compound; space group; case; method; atomic volume [A^3/atom]; measured
Ni2Se; Cmcm; -; r²SCAN+rVV10; 15.3; -
PtMn3; P-4m2; -; r²SCAN; 14.6; PtMn3 (Pm-3m): volume = 14.08 Å³/atom (diffraction)
Au2SiO3; P2_12_12_1; -; r²SCAN; 14.3; -
3R-NbSe2; -; nonmagnetic calculation; r²SCAN+rVV10; 22.3; NbSe2 (R3m): volume = 21.62 Å³/atom (diffraction)
MgPd5S; P4/mmm; -; r²SCAN; 15.2; -
In3AgAs2Te2; P-4m2; -; HSE06+D3; 29.7; -
Zr3Sc2C4; C2/m; -; PBEsol; 14.2; -
Zn3Mo; I4/mmm; -; r²SCAN; 14.3; -
MgSb4Te7; P-3m1; -; r²SCAN+rVV10; 32.0; -
Ta2Ba3O7; I4/mmm; -; r²SCAN; 15.1; -
Zr3Ru5Si2; P4/mbm; -; r²SCAN; 15.8; -
Ta6W3Mo; P21/m; -; r²SCAN; 17.0; -
Sn2La2O7; Fd-3m; -; HSEsol; 13.6; -
NdBrF2; R-3m; -; r²SCAN+rVV10; 19.0; -
ZnNi2Ba4; P-3m1; -; PBEsol; 35.8; -
NbTi2HfO; P4/mmm; nonmagnetic calculation; r²SCAN; 15.4; -
Zr27CrTe26; Amm2; -; r²SCAN; 24.2; -
ordered Cu2CdSn0.875Si0.125Te4; I-42m; -; r²SCAN+rVV10; 29.5; -
ErSm3O6; R-3; -; r²SCAN; 15.8; -
Hf3Sc2N4; P-3m1; -; r²SCAN; 13.0; -
LaCo8Si5; Cm; no spin; r²SCAN; 12.1; -
InAgSeS; I2_12_12_1; -; r²SCAN+rVV10; 25.7; -
Al2Fe2S5; P2/c; -; r²SCAN+rVV10; 18.9; -
AuLa4O4I3; Amm2; -; r²SCAN+rVV10; 24.3; -
Ru2LaSi2N; I4/mmm; -; r²SCAN; 16.0; -
CsSmZnTe3; Cmcm; -; r²SCAN+rVV10; 36.4; volume = 36.31 Å³/atom (153 K, diffraction)
YRhSi; Pnma; -; r²SCAN; 18.0; -
SnSc2O; P6_3/mmc; -; r²SCAN+rVV10; 16.5; -
Re2YSiC; Cmcm; -; r²SCAN; 15.5; -
Ba4In6O13; Iba2; -; HSEsol; 15.3; volume = 15.51 Å³/atom (diffraction)
ZrBi2O5; Pnma; -; HSE06; 13.3; -
ordered Mg0.75Cd0.25Se; C2/m; -; r²SCAN+rVV10; 20.9; -